Calculated properties

formula & symmetry & case & theory & remark & result & observed \\
\hline
Sc$_{5}$InN$_{6}$ & P2/m & - & GGA-PBEsol & - & theoretical energy band gap 0.45 eV & - \\
montroydite (mercuric oxide) & - & - & r²SCAN+D3(BJ) & - & theoretical direct gap E$_{g}$,dir 1.968 eV & - \\
Ag1 Ba2 N1 & #160 & - & r²SCAN & - & volume 28.9 Å³/atom & - \\
Sc$_{3}$AlC & P6$_{3}$/mmc & - & WC & - & density of states N(E) averaged over approximately E$_{F}$ ± 0.2 eV 0.323 states/eV per atom & - \\
AlGaSe$_{5}$ & I$\bar{4}$ & 2 GPa & PBEsol+D3(BJ) & without LO-TO splitting & highest-frequency Γ mode without LO–TO splitting 384 cm-1 & - \\
AgCuAl$_{2}$Se$_{4}$ & I$\bar{4}$2m & - & GGA-PBEsol & doubtful & static dielectric constant κ 10.3 & - \\
Ca$_{2}$Mg$_{4}$Te$_{3}$S$_{3}$ & C2/m & - & r²SCAN & - & polycrystalline longitudinal sound velocity 4.766 km/s; polycrystalline transverse sound velocity 2.777 km/s; Θ$_{D}$ (elastic) 316.2 K & - \\
Sc$_{3}$Pd$_{2}$Cu & P4/mmm & - & GGA-PBEsol & - & arithmetic mean of the Voigt and Reuss shear moduli 47.28 GPa; Hill Young's modulus E$_{H}$ 124.7 GPa; single-crystal elastic constant C11 170.0 GPa; single-crystal elastic constant C12 88.97 GPa; single-crystal elastic constant C13 86.07 GPa; single-crystal elastic constant C33 170.4 GPa & - \\
Ti6SiSn2 & P-62m & - & PET-MAD-S 1.6 (machine-learned potential) & - & volume 17.9 Å³/atom & - \\
HfTa$_{5}$N$_{6}$ & P$\bar{6}$m2 & - & optB86b-vdW & - & volume 10.8 Å³/atom & - \\
Zr$_{2}$AlC & R$\bar{3}$m & - & HSE06 & - & ΔH$_{f}$ -0.77 eV per atom & - \\
Hf$_{2}$AlN & R$\bar{3}$m & - & LDA & - & theoretical energy band gap 0.00 eV & - \\
ScPtGa & P6$_{3}$/mmc & - & BEEF-vdW & - & ΔH$_{f}$ -1.00 eV per atom & - \\
Ca$_{2}$Mg$_{3}$Ga & R$\bar{3}$m & - & r²SCAN & - & density of states N(E) averaged over approximately E$_{F}$ ± 0.4 eV 0.565 states/eV per atom & - \\
La$_{2}$PdTe & R$\bar{3}$m & - & HSE06 & without LO-TO splitting & highest-frequency Γ mode without LO–TO splitting 129 cm-1 & - \\
silver indium sulfide & R3m & - & r²SCAN & - & volume 24.9 Å³/atom & AgInS2 (R-3m): volume 19.76 Å³/atom (diffraction) \\
hafnium oxide & C2/m & - & PET-OMat-S (machine-learned potential) & - & volume 14.7 Å³/atom & HfO2 (P21/c): volume 11.53 Å³/atom (diffraction) \\
Ta$_{4}$Nb$_{4}$NiPd$_{3}$ & I4mm & - & HSE06 & - & density of states N(E) averaged over approximately E$_{F}$ ± 0.4 eV 0.622 states/eV per atom & - \\
AlPdGa & P-6m2 & - & GGA-PBEsol & - & minimum optical phonon frequency ω$_{min}$ at the Γ point (imaginary modes negative) 44.20 cm-1 & - \\
Ba$_{6}$S$_{5}$Te & C2/m & - & r²SCAN+rVV10 & - & volume 34.3 Å³/atom & - \\
TiZr$_{2}$V & F$\bar{4}$3m & - & GGA-PBEsol & - & volume 18.4 Å³/atom & - \\
magnesium boron nitride & P4/mmm & - & GGA-PBEsol & - & ΔH$_{f}$ -0.90 eV per atom & - \\
HfMo2SiC4 & P3m1 & - & BLYP & doubtful: it includes the strain energy of another functional's geometry & ΔH$_{f}$ -0.07 eV per atom & - \\
BaAg$_{2}$Zn & R$\bar{3}$m & - & GGA-PBEsol & - & single-crystal elastic constant C13 23.19 GPa; single-crystal elastic constant C33 60.86 GPa; single-crystal elastic constant C44 12.61 GPa; ħω_p (directional average) 5.120 eV; free-carrier plasma energy in the ab plane 5.779 eV; intraband plasma frequency ω$_{p}$ (E ∥ c) 3.442 eV & - \\